FeC6N2H6S2Cl2 (C2/c): calculated and measured properties

Volume
- expt.: 12.97 Å³/atom (diffraction)
- calculated, r2SCAN+rVV10: 12.3 Å³/atom